Simulation summary

formula & space group & functional & average volume per atom [Å3/atom] & expt. \\
\hline
Na$_4$Mg$_2$Zn$_2$Sb$_3$As & Fmm2, orthorhombic & PET-OMAD-S (machine-learned potential) & 26 & - \\
SrAl2O4 & P21 & PBEsol & 14 & volume = 13.71 Å³/atom (diffraction) \\
NiPdSi4 & P4/mmm & HSE06 & 14 & - \\
α-quartz SiO$_2$ & - & PBEsol & 13 & volume = 12.58 Å³/atom (diffraction) \\